Compound  Symmetry  System  Theory  Calculated band gap E_g [eV]  experiment
AsPTe3  P1  -  HSE06+D3  0.17  -
As₈S₁₄  #2  -  r2SCAN+D4  1.64  -
LaCu₅Ge₃  #63  -  r2SCAN  0.00  -
Li₂BaGeSe₄  #121  -  HSEsol  2.19  band gap 2.4 eV (powder)
Mg₂Pt₂In  #164  -  r2SCAN  0.00  -
Hg  #191  -  r2SCAN  0.00  Hg (solid): band gap 0 eV (a metal, no gap)
YBeScO₄  #62  -  HSE06  5.76  -
MgAu2O4  I41/a  -  HSE06  2.96  -
AgCrSe2  R3m  -  PBE  0.60  band gap 0.5 eV (ordered layered phase, single crystal, optical conductivity from reflectivity)
ScAuAl  #187  no spin  r2SCAN  0.00  -
BiHfSbO6  P312  -  HSE06  3.77  -
BaPbBr₄  #11  -  r2SCAN+rVV10  3.47  -
Ba₂GeS₄  #62  -  DD-r2SCANH with spin-orbit coupling  4.10  -
VPtP  Pnma  -  PBE  0.00  -
Be₂TiSe₄  #121  -  HSE06+D3  2.63  -
BaNiF₆  #148  -  HSE06  4.32  -